DFT results

Crystal; Space group; Functional; Cell volume per atom [Å^3/atom]; lab value
W2S3O3; Fmmm, no. 69; PBEsol; 18.7; -
Nb3As; Pm-3n, no. 223; r2SCAN; 16.8; Nb3As (P42/n): volume = 17.22 Å³/atom (diffraction)
wulfenite (MoPbO4); I4_1/a, no. 88; PBEsol; 14.7; volume = 14.88 Å³/atom (diffraction)
Cu2NiSn; Pmn21; PBEsol; 13.3; Cu2NiSn (Fm-3m): volume = 13.26 Å³/atom (diffraction)
ordered YInAl0.5Ga1.5O6; R3, no. 146; PBEsol; 11.4; -
Nb2SiN; Amm2; PBE; 14.2; -
ordered Mg0.5Cd0.5O; P4/mmm, no. 123; PBEsol; 11.6; -
ordered Cd0.25Mg0.5Zn0.25S0.5Se0.5; Cmm2, no. 35; PBEsol; 23.9; -
Zn2ThLa3; Fmm2, no. 42; PBEsol; 26.5; -
ordered PdSi0.5Ge0.5; Pmc2_1, no. 26; r2SCAN; 15.5; -
ordered GeSe0.25S0.75; Pm, no. 6; rev-vdW-DF2; 21.5; -
Zn2SSe; R3m; Stillinger-Weber (force field); 21.4; -
ordered Zr0.5Ti0.5Si2; Amm2, no. 38; MACE-MPA-0 (machine-learned potential); 15.5; -
ordered HgS0.5Se0.5; P3m1, no. 156; PBEsol; 27.3; -
Al2In2ScYN6; Pm, no. 6; SevenNet-0+D3(BJ) (machine-learned potential); 11.4; -
Cd3Sc; P6_3/mmc, no. 194; PBEsol; 20.5; volume = 21.05 Å³/atom (diffraction)
In2Ga3Sb5; Imm2; r2SCAN; 31.3; -
ordered GaP0.8Sb0.1As0.1; Pm, no. 6; PBE; 22.0; -
Ga7As2P2Sb3; P1; r²SCAN+SOC; 24.3; -
cuprite Cu2O; -; PBEsol; 12.5; volume = 12.96 Å³/atom (diffraction)
NbV2B3; P-3m1, no. 164; PBE; 10.7; -
zinc-blende ZnSe; -; PBE; 23.8; volume = 22.55 Å³/atom (diffraction)
ReMoS2Se2; P2_1/m, no. 11; PBE+D3(BJ); 18.3; -
MoW2Si3Ge3; C2, no. 5; PW91; 14.6; -
rutile WO2; P42/mnm; PBE; 11.3; WO2 (P21/c): volume = 11.09 Å³/atom (diffraction)
Sc4O3Se2S; C2; PBE; 17.0; -
NbTiSi4; Amm2, no. 38; PET-OMat-S (machine-learned potential); 14.7; -
ordered CdS0.5Se0.5; P4/mmm, no. 123; PBEsol; 21.1; -
cubic BaF2; Fm-3m; SCAN; 19.6; volume = 19.86 Å³/atom (diffraction)
ordered Hf0.25Ti0.25Zr0.5O2; C222, no. 21; vdW-DF2; 14.4; -
In2Ni3LiMg2; P-4m2, no. 115; SevenNet-l3i5 (machine-learned potential); 15.3; -
In4Ga2PSb5; P3m1; r2SCAN; 31.5; -